{"formula": "AgZn2AlTe4", "sg": "I-42m", "case": "at 1.5 GPa", "xc": "PBEsol", "remark": "without LO-TO splitting", "highest-frequency Γ mode without LO–TO splitting [cm⁻¹]": 323}
{"formula": "CdTl4Sb4S", "sg": "R3m", "xc": "r2SCAN", "remark": "without LO-TO splitting", "highest-frequency Γ mode without LO–TO splitting [cm⁻¹]": 242}
{"formula": "Bi3SbSe2Te4", "sg": "R3m", "case": "+1.5% uniaxial strain along [1-100]", "xc": "PET-OMat-S+D3(BJ) (machine-learned potential)", "remark": "without LO-TO splitting", "highest-frequency Γ mode without LO–TO splitting [cm⁻¹]": 166}
{"formula": "hexagonal CdS", "case": "shear strain of +1.5% between the [0001] and [1-100] directions", "xc": "Stillinger-Weber (force field)", "remark": "without LO-TO splitting", "highest-frequency Γ mode without LO–TO splitting [cm⁻¹]": 384, "lab value": "CdS (F-43m): highest zone-centre phonon = 246 cm⁻¹ (film, 4.1 nm, 100 K, in situ resonant Raman)"}